| Compound | Symmetry | Case | Method | Remark | Formation energy [eV per atom] | observed |
|---|---|---|---|---|---|---|
| KNiCl3 | Pm-3m | - | DFT-PBEsol | not the ground state; doubtful | -1.2 | - |
| Cu4Sn | R-3m | - | hybrid DFT (HSE06) | - | 0.3 | - |
| ReMo2Te6 | C2/m | - | DFT (r2SCAN) | doubtful: it includes the strain energy of another functional's geometry | -0.1 | - |
| HfPtGe | P-62m | - | DFT-PBEsol | - | -0.9 | - |
| Pd3Al | I4/mmm | - | DFT-PBEsol | - | -0.6 | - |
| Pb3MnBi2O9 | P-3m1 | - | DFT-PBEsol | - | -1.1 | - |
| C16H11IO | P1 | - | r2SCAN+D3(BJ) | - | -0.1 | - |
| Ti2Co3Al | R-3m | - | BEEF-vdW | - | -0.4 | - |
| Mg3LuTe4 | Cmmm | - | OFR2 | doubtful: it includes the strain energy of another functional's geometry | -1.0 | - |
| Ta2TiSiC4 | P3m1 | P3m1 order with 30% unlike pairs | MACE-MPA-0 (machine-learned potential) | - | -0.1 | - |
| C8H6O2 | P21/c | - | rVV10 | - | -0.2 | - |
| Sc2GeCl2 | R-3m | - | r2SCAN+D3(BJ) | - | -1.8 | - |
| RbAgF6 | R-3m | - | DFT-PBEsol | - | -1.4 | - |
| ZrCd2 | I4_1/amd | - | DFT (r2SCAN) | - | -0.1 | - |
| Ba3ScMn2O9 | P-3m1 | - | DFT-PBEsol | not the ground state; doubtful | -2.6 | - |
| TiMo3Se2Te6 | P3m1 | - | hybrid DFT (HSE06) | doubtful: it includes the strain energy of another functional's geometry | -0.5 | - |
| CoNb2Si2 | C2/m | - | PET-OMat-S (machine-learned potential) | - | -0.7 | - |
| Cd5SSeTe3 | R3m | R3m order with 7% unlike pairs | SevenNet-l3i5 (machine-learned potential) | - | -0.5 | - |
| Ga2TeS | P-3m1 | - | MACE-MPA-0+D3(BJ) (machine-learned potential) | - | -0.5 | - |
| MgCuAlTe3 | Cm | - | hybrid DFT (HSE06) | - | -0.7 | - |
| Mn3C | Pnma | - | DFT (LDA) | doubtful: it includes the strain energy of another functional's geometry | -0.2 | formation enthalpy -3.6 kcal/mol (298 K) |
| TaW3Se8 | P-6m2 | - | DFT (LDA) | doubtful: it includes the strain energy of another functional's geometry | -0.6 | - |
| BeHgCuSe3 | Imm2 | - | hybrid DFT (HSE06) | doubtful: it includes the strain energy of another functional's geometry | -0.4 | - |
| InB4P4Sb | Imm2 | - | DFT-PBEsol | - | 0.0 | - |
| Ba4Zn6AlTlSn8 | I-42m | - | hybrid DFT (HSE06) | - | -0.4 | - |
| PtAl2 | I4/mmm | - | DFT-PBEsol | - | -0.7 | PtAl2 (Fm-3m): formation enthalpy -252 kJ/mol (quoted from the de Boer and Pretorius compilations) |
| Ru2BC | P-6m2 | - | hybrid DFT (HSE06) | doubtful: it includes the strain energy of another functional's geometry | 0.0 | - |
| YLuP | P4/nmm | - | PET-OMAD-S (machine-learned potential) | - | -1.0 | - |
| Hf2MnPt9 | P4/mmm | spins ferromagnetic | hybrid DFT (HSE06) | doubtful: it includes the strain energy of another functional's geometry | -1.1 | - |
| YFeO3 | P4mm | - | BEEF-vdW | not the ground state; doubtful: it includes the strain energy of another functional's geometry | -2.3 | - |
| ScMn2Al5 | I4/mmm | - | DFT (LDA) | doubtful: it includes the strain energy of another functional's geometry | -0.3 | - |
| Sc4STe5 | C2/m | - | optB88-vdW | doubtful: it includes the strain energy of another functional's geometry | -1.3 | - |